Calculations on HfK2Br5I (I4mm) with r2SCAN+rVV10 yield a calculated smallest direct gap of 3.016 eV. Calculations on TiFe2Si (Fm-3m) with AM05 yield a calculated smallest direct gap of 0.361 eV. Experimentally, TiFe2Si (full Heusler L2_1, Fm-3m) has a band gap of 0.4 eV (film, 300 K, optical absorption). Calculations on BP (P63/mmc) (+1.5% isotropic strain within the (0001) plane) with GFN1-xTB (tight binding) yield a calculated smallest direct gap of 0.828 eV. Experimentally, BP (F-43m) has a smallest direct gap of 4.25 eV (film, photo- and electroreflectance). Calculations on corundum-type In2O3 (R-3c) (+2.25% shear, axes [0001] and [1-100]) with HSE yield a calculated smallest direct gap of 2.760 eV, an energy relative to the unstrained cell of 1.410 meV/atom and a shear stress of 1.496 GPa. In experiments on unstrained In2O3 (Ia-3), the optical gap is 3.7 eV. With HSE, we obtain for Rb2Cu2STe (Amm2) (+1.5% uniaxial strain along [010]) a calculated smallest direct gap of 2.579 eV. Calculations on In3Sc2BN6 (P3m1) with GW (G0W0 from r2SCAN) yield a calculated smallest direct gap of 1.453 eV. Calculations on scheelite VScO4 with DD-r2SCANH yield a calculated smallest direct gap of 4.347 eV. Measurements on VScO4 (I41/amd) find an optical gap of 3.49 eV (77 K, lowest band of the luminescence excitation spectrum). Calculations on C9H8BrNO (P-1) with PBEsol+D3 yield a calculated smallest direct gap of 2.849 eV.